First-principles data

GGA-PBEsol predicts that Mg₄RhPd₂Au (R-3m) (+2% [0001] uniaxial strain) has an average volume per atom of 15.8 Å³/atom. SG4 predicts that Ba6ZrTe3Se5 (Fmm2) has a harmonic mean of the directional hole effective masses of 0.516 mₑ. HSE predicts that Na₃AuC₄N₄ (R3c) has a formation energy of -0.07 eV per atom. PET-MAD-S 1.6 (machine-learned potential) predicts that BaCaLi₂Zn₂ (P-3m1) has a Voigt–Reuss–Hill shear modulus of 8.98 GPa, a VRH-averaged elastic modulus E of 23.91 GPa, a stiffness matrix element C11 of 37.73 GPa, a stiffness matrix element C12 of 19.14 GPa, a stiffness matrix element C13 of 17.12 GPa and a stiffness matrix element C33 of 31.53 GPa. r²SCAN predicts that Au₂CaSiTe₄ (I-42m) has an effective mass of electrons of 0.08 mₑ. HSE gives Ga₅AlP₂As₄ (R3) a computed bandgap of 1.64 eV. HSE predicts that Hf2S (P63/mmc) (+2.4% biaxial strain in the (10-10) plane) has an average volume per atom of 20.0 Å³/atom. MS-PBEl predicts that CaOsO₄ (I4₁/a) (remark: doubtful: it includes the strain energy of another functional's geometry) has a formation energy of -1.51 eV per atom. SG4 gives Ta₂RhNiCu₂Al₂ (P-4m2) (in the Hf₂RhNiCu₂Al₂ lattice) an electronic DOS in a window of about ±0.2 eV centered on the Fermi energy of 0.346 states/eV per atom. r²SCAN gives Ag₃VTe₄ (P-43m) (-2% equibiaxial strain in (110)) (remark: without LO-TO splitting) a highest optical phonon frequency at Γ of 261 cm-1. AM05 predicts that Sc2ZrTiAu8 (I4/mmm) (remark: doubtful: it includes the strain energy of another functional's geometry) has a formation energy of -0.68 eV per atom. GGA-PBEsol gives TiGeO4 (Cmmm) a Θ_D (elastic) of 750.1 K. rSCAN predicts that Sr₂TiPbO₆ (Fm-3m) has an average volume per atom of 13.4 Å³/atom. GGA-PBEsol gives Cs₂SrGe₂Se₂S₂ (C2/m) a harmonic mean of the directional hole effective masses of 0.521 mₑ. r²SCAN+SOC predicts that ScHf₂Cu₃ (P4/mmm) has a formation energy of -0.15 eV per atom. GGA-PBEsol predicts that Hf₂TiN₂ (R3m) has an average volume per atom of 12.8 Å³/atom. DFT-LDA predicts that Sr₂ScRuO₆ (Fm-3m) (in the Ba₂ScRuO₆ lattice) has an electronic DOS in a window of about ±0.2 eV centered on the Fermi energy of 0.486 states/eV per atom, a spin polarisation of the electronic states near the Fermi level of 14.13 % and a largest on-site spin moment of 1.075 μB. Measurements on unstrained Sr2ScRuO6 (P21/c) find an ordered moment of 1.97 μB (for Ru, 3 K, neutron powder diffraction). r²SCAN gives infinite-layer SrCuO2 (P4/mmm) (+2.25% uniaxial strain along [100], other dimensions held) an electronic DOS in a window of about ±0.2 eV centered on the Fermi energy of 0.179 states/eV per atom, an avg. Fermi velocity v_F of 6.773 10⁵ m/s, a ΔE vs. the undeformed cell of 5.218 meV atom⁻¹ and a uniaxial stress (+ tensile, − compressive) of 5.431 GPa. GGA-PBEsol predicts that Ru₃CdSiGe (I4/mmm) has an average volume per atom of 14.0 Å³/atom. PBEsol+DMFT gives HfTi₂Fe₃Al₆ (Imm2) (in the HfTi₂Ru₃Al₆ lattice) a largest screened d-shell local moment in the paramagnetic phase of 0.201 μB and a largest unscreened (instantaneous) d-shell local moment of 1.817 μB. r²SCAN predicts that MgCd₃Te₃Se (R3m) has a density of 5.162 g/cm3, a mean distance to the closest neighbouring atom of 2.710 Å, an a of 9.078 Å, a unit cell dimension c of 11.13 Å and a ⟨d⟩ from the Mg site to its 4 NNs of 2.745 Å. GGA-PBEsol gives Lu₃O₄Br (P4/mmm) (in the La₃O₄Br lattice) (remark: without LO-TO splitting) a highest optical phonon frequency at Γ of 489 cm-1. HSE predicts that NaGaSbH (P3m1) has a computed bandgap of 1.45 eV. r²SCAN gives AcLaTl₂S₄ (P2/m) (remark: doubtful) an effective mass of electrons of 0.97 mₑ. r²SCAN gives Ni5PtB6 (Cm) an average distance from Pt to its 4 nearest neighbors of 2.140 Å and an average distance from Ni to its 4 nearest neighbors of 2.004 Å. DFT-LDA predicts that ordered Mg₁.₅Zn₀.₅Si (Pn-3m) has an average volume per atom of 19.5 Å³/atom. GGA-PBEsol gives Mg₂GaPN₄ (Pmn2₁) a formation energy of -0.89 eV per atom. GGA-PBEsol predicts that ZrGaInAl (Pmmm) has a bulk modulus B_0 of 97 GPa. HSE gives Zr₆RuIn₂ (P-62m) an electronic DOS in a window of about ±0.2 eV centered on the Fermi energy of 0.912 states/eV per atom. rMS-RPBEl gives TaZnGaGe (I-4m2) an average volume per atom of 15.6 Å³/atom. HISS predicts that Te₂Se (P6₃mc) (at a pressure of 1.5 GPa) has a computed minimum direct band gap of 0.851 eV. r²SCAN predicts that Ti₄NbCo₅ (P4/mmm) (remark: doubtful: it includes the strain energy of another functional's geometry) has a formation energy of -0.32 eV per atom.